PON (phosphoryl nitride) in C2, no. 5 by PBE => volume 19 Å³ per atom
ScRu2C2 in P-3m1 by r²SCAN => net magnetization 0.0 μB per atom
AlBF6 in Fm-3m, no. 225 by PBE => net magnetization 0.0 μB per atom
Na2Mn2As2O7(AsO4) in P1, no. 1, element: Na by r2SCAN+U => mean binding energy of sodium atoms occupying interstitial voids 3.04 eV atom⁻¹, average Na insertion potential vs. Na metal 3.04 V, relative volume change on filling with sodium 8.6 %, inserted Na per f.u. 1, ΔE vs. competing phases (Na-filled host) 19 meV per atom
LuAuSn in P63mc by r²SCAN => volume 24 Å³ per atom [lab value: LuAuSn (F-43m): volume = 23.58 Å³/atom (diffraction)]
Cs3AlF6 (caesium hexafluoroaluminate) in R-3, no. 148 by r²SCAN => calculated electronic band gap 7.4 eV
Si3CON2 in Pmc21 by r²SCAN => ΔEf -1.3 eV atom⁻¹
LaCrIrO6 in P312 by r²SCAN => calculated electronic band gap 0.3 eV
Cs4Cd2Br3Cl5 in Pm by r2SCAN+rVV10 => ρ 3.81 g/cc, formation energy with respect to competing phases 50 meV per atom, E_coh 3.04 eV atom⁻¹
CaLu2O4 in Cmcm, no. 63 by HSE06 => volume 13 Å³ per atom [lab value: CaLu2O4 (Pnma): volume = 13.29 Å³/atom (diffraction)]
KPbO2 in R-3m, no. 166 by r2SCAN+rVV10 => ρ 6.87 g/cc, formation energy with respect to competing phases 127 meV per atom, E_coh 3.70 eV atom⁻¹, electronic density of states at the Fermi level N(EF) 0.49 per eV per atom
K2PdBr2F2 in Pmm2, no. 25 by DD-r2SCANH with spin-orbit coupling => calculated electronic band gap 4.0 eV
K3Cr4F12 in Im-3m, no. 229 by r²SCAN => net magnetization 0.8 μB per atom
full-Heusler Co2FeGe by PBE => ρ 8.66 g/cc, formation energy with respect to competing phases -17 meV per atom, E_coh 4.83 eV atom⁻¹, electronic density of states at the Fermi level N(EF) 0.70 per eV per atom
Ag3W3F22 in P4/m by r2SCAN+U (remark: the magnetic order is undecided) => maximum local moment m_max 0.48 Bohr magnetons, μ_0M_s 0.00 T, FM stabilisation energy against the most favourable competing order -0.7 meV per magnetic atom
LaAg2 in Imma, no. 74 by PBE => ΔEf -0.3 eV atom⁻¹
HfFe4Si2 in Pnnm, no. 58 by r²SCAN => ρ 8.37 g/cc, E_coh 5.28 eV atom⁻¹, electronic density of states at the Fermi level N(EF) 0.42 per eV per atom
Pb3Eu2Te5 in I4/mmm, no. 139 by r2SCAN+rVV10 => volume 34 Å³ per atom
CdSe (cadmium(II) selenide) in P4/nmm, no. 129 by HSEsol => ΔEf -0.6 eV atom⁻¹ [lab value: CdSe (hexagonal, P63mc): formation enthalpy = -136 kJ/mol]
NaBC in P-6m2, no. 187 by r2SCAN+rVV10 => volume 9 Å³ per atom
InO(OH) in P213 by r²SCAN => ρ 6.44 g/cc, formation energy with respect to competing phases 35 meV per atom, E_coh 4.14 eV atom⁻¹ [lab value: InO(OH) (Pmn21): density = 6.25 g/cm³ (X-ray density)]
C15 ScIr2 in Fd-3m by PBE => bulk modulus B0 218 GPa
RbLiSc2S4 in R-3m, no. 166 by r2SCAN+rVV10 => ρ 3.11 g/cc, formation energy with respect to competing phases 7 meV per atom, E_coh 4.92 eV atom⁻¹
KNi2AlO6 in P6_3/mcm, no. 193 by r2SCAN+rVV10 => volume 13 Å³ per atom